First-principles data

Formula	Space group	Case	Method	Incompressibility [GPa]	measured
ordered PbS0.25Se0.75	Pmm2	-	rev-vdW-DF2	49	-
KCl	-	-	GGA-PBE	16	bulk modulus = 19.7 GPa (4.2 K)
In2PAs	R3m	-	PET-OMat-S+D3(BJ) (machine-learned potential)	59	-
WMo3S8	Imm2	-	PET-OMat-S+D3(BJ) (machine-learned potential)	59	-
B2SbAs	P-4m2	-	GGA-PBEsol	120	-
ordered BiGa0.5Al0.5O3	P-6m2	-	SevenNet-0+D3(BJ) (machine-learned potential)	162	-
ordered Sn0.5Ge2.5N4	Pm	-	PET-OMat-S (machine-learned potential)	145	-
Ba4As2O	I4/mmm	on the lattice of Ba4Sb2O	PET-OMat-S+D3(BJ) (machine-learned potential)	27	-